Calculated properties

| formula | symmetry | method | volume [Å³/atom] | experimental value |
|---|---|---|---|---|
| Au1 Er4 Na3 O32 Pd24 | #204 | r²SCAN | 11.9 | - |
| C2 Hf2 N1 Zr1 | #71 | r²SCAN | 12.4 | - |
| Ba1 Bi1 O6 Te1 Tl1 | #216 | r²SCAN | 15.4 | - |
| Ag2 Cu1 P1 Se4 | #82 | HSE06+D3 | 22.4 | - |
| Ta8Nb3Ge3C6As3 | C2/m | r²SCAN | 14.2 | - |
| Nb3 Ni5 O12 | #146 | r2SCAN+U | 10.7 | - |
| Cu1 Ga1 Mg1 Se3 | #9 | rev-vdW-DF2 | 23.7 | - |
| perovskite strontium tin oxide | #62 | r²SCAN | 13.2 | volume 13.13 Å³/atom (diffraction) |
| As1 O1 Rh1 Y1 | #129 | GGA-PBEsol | 15.8 | - |
| F6 K3 La1 | #14 | r²SCAN | 19.8 | - |
| BaMg3GeBiF | P-3m1 | r2SCAN+rVV10 | 25.3 | - |
| Ca2Zr3O8 | P-1 | HSE | 13.5 | - |
| TlV8Se14S2 | Pmm2 | r²SCAN | 25.7 | - |
| Cd1 Mg4 Se4 Te2 Zn1 | #4 | r2SCAN+rVV10 | 27.8 | - |
| NaSrZnSiC6 | P-3m1 | r²SCAN | 14.0 | - |
| B3 Fe1 | #25 | r²SCAN | 7.2 | - |
| LiAc3MnO6 | R-3c | r2SCAN0 | 14.2 | - |
| Be5 Pd2 Rh4 | #139 | r²SCAN | 11.1 | - |
| La2 O6 W1 | #68 | r²SCAN | 15.0 | La2 O6 W1 (Pmn21): volume 15.04 Å³/atom (298 K, diffraction) |
| B2 C2 Pr1 | #127 | r²SCAN | 11.3 | volume 11.07 Å³/atom (diffraction) |
| Al2 Ca2 N4 Sr1 | #5 | r²SCAN | 13.9 | - |
| ordered K$_{0.5}$Li$_{0.5}$CuSi$_2$O$_6$ | #12 | r2SCAN+U | 11.8 | - |
| O2 W5 Y2 | #139 | r2SCAN+rVV10 | 15.0 | - |
| Ca1 Cd1 F6 Sr1 | #164 | r²SCAN | 14.2 | - |
| C9 In2 Mg4 Mo6 Ta6 | #12 | r²SCAN | 14.0 | - |
| B4 C32 Cs3 | #10 | r²SCAN | 15.5 | - |
| As4 In1 Y5 | #63 | r²SCAN | 25.4 | - |
| Au4Ga3Sn3 | P3m1 | r²SCAN | 21.5 | - |
| Mn5 O16 Sc3 Ti4 | #10 | r²SCAN | 11.6 | - |
| lanthanum(III) oxide | #11 | r²SCAN | 19.8 | La2O3 (Ia-3): volume 18.62 Å³/atom (diffraction) |
| Ge1 Te1 Ti1 | #129 | r²SCAN | 21.7 | - |
| Cu1 O4 Rb1 Sc2 | #187 | HSE | 13.7 | - |